Experiment gives bulk YPd2Si2 (I4/mmm) a band gap of 0 eV (a metal, no gap).
Q: What does r2SCAN+SOC give for the (100) YPd2Si2 surface (I4/mmm) (10.2 Å thick film)?
A: The calculated band gap is 0.00 eV.

Q: What does HSE06 give for Y5PtSe4 (I4/mmm)?
A: The calculated band gap is 0.00 eV.